Co2Cu (P2/m)
functional: EAM (force field)
bulk modulus: 161 GPa

cubic Fe₃Cu (No. 221)
functional: GGA-PBEsol
remark: doubtful
bulk modulus: 170 GPa

tetragonal ordered Hf₀.₈Zr₀.₂Fe (No. 123)
functional: GGA-PBEsol
bulk modulus: 185 GPa

InAl2P3 (Imm2), on the lattice of InAl2As3
functional: GGA-PBEsol
bulk modulus: 47 GPa

HfNbIr6 (Fm-3m)
functional: SevenNet-0 (machine-learned potential)
bulk modulus: 296 GPa

monoclinic In₄NP₂Sb (No. 6)
functional: PET-MAD-S 1.6 (machine-learned potential)
bulk modulus: 66 GPa

monoclinic MgCuGaTe₃ (No. 8), constrained to the MgCuInTe₃ lattice
functional: PET-OMat-S+D3(BJ) (machine-learned potential)
bulk modulus: 35 GPa

rhombohedral Mn₃Fe₂Co₂ (No. 160)
functional: SevenNet-0 (machine-learned potential)
bulk modulus: 266 GPa

monoclinic In₃AlP₃Sb (No. 6)
functional: PET-OMAD-S (machine-learned potential)
bulk modulus: 60 GPa

Sc4RuCo (I422), at 4 GPa
functional: HSE
bulk modulus: 112 GPa

Cd5Zn2Se3Te4 (R3m)
functional: Stillinger-Weber (force field)
bulk modulus: 50 GPa

Sr3Ta2ZrO9 (P-3m1)
functional: GGA-PBEsol
bulk modulus: 185 GPa

cubic Hf₂CrMn (No. 225)
functional: SevenNet-l3i5 (machine-learned potential)
bulk modulus: 148 GPa

triclinic In₄Hf₂PbO₁₂ (No. 1)
functional: PET-MAD-S 1.6 (machine-learned potential)
bulk modulus: 179 GPa

tetragonal FeRhCo₂ (No. 123)
functional: GGA-PBEsol
bulk modulus: 183 GPa

cubic BaSrLuFeO₆ (No. 216)
functional: MACE-MPA-0 (machine-learned potential)
bulk modulus: 121 GPa

tetragonal LaCdIn₅ (No. 123)
functional: optB88-vdW
bulk modulus: 42 GPa

tetragonal TaMnGa (No. 107)
functional: MACE-MPA-0 (machine-learned potential)
remark: doubtful: it relaxed to a cell whose proportions differ from the given one's by over 8%
bulk modulus: 127 GPa

tetragonal Ag₆CdGe (No. 123)
functional: r²SCAN
bulk modulus: 96 GPa

rhombohedral COS (No. 160)
functional: LDA
bulk modulus: 12 GPa

rhombohedral Pd₃Cu₂ (No. 166)
functional: PET-OMAD-S (machine-learned potential)
bulk modulus: 177 GPa

orthorhombic Pt₃Ni₃Mg₂ (No. 47), constrained to the Pt₃Ni₃Zn₂ lattice
functional: SevenNet-0 (machine-learned potential)
bulk modulus: 189 GPa

cubic GaSe (No. 225)
functional: GGA-PBEsol
bulk modulus: 71 GPa
experiment: GaSe (P-6m2): bulk modulus = 34 GPa (give or take 2, by compression)

Ca2NiO3F (P4/nmm)
functional: HSE
bulk modulus: 131 GPa

orthorhombic Ag₇Mg (No. 69)
functional: r²SCAN
bulk modulus: 95 GPa

Ag3BiSe4 (P-43m)
functional: PET-MAD-S 1.6 (machine-learned potential)
bulk modulus: 44 GPa

trigonal Mg₅ZnS₄Te₂ (No. 156)
functional: PET-MAD-S 1.6+D3(BJ) (machine-learned potential)
bulk modulus: 51 GPa

monoclinic TiVPd₄ (No. 12)
functional: GGA-PBEsol
bulk modulus: 206 GPa

V6Zn2N (P4/mmm)
functional: SevenNet-0 (machine-learned potential)
bulk modulus: 189 GPa

trigonal BiGaSeO₆ (No. 149)
functional: GGA-PBEsol
bulk modulus: 152 GPa

Ti2MnPt2CuIn2 (P-4m2), on the lattice of Ti2MnPt2CuAl2
functional: MACE-MPA-0 (machine-learned potential)
bulk modulus: 265 GPa

tetragonal AgGaTe₂ (No. 115)
functional: vdW-DF-cx
bulk modulus: 58 GPa
experiment: AgGaTe2 (chalcopyrite, I-42d): bulk modulus = 35.7 GPa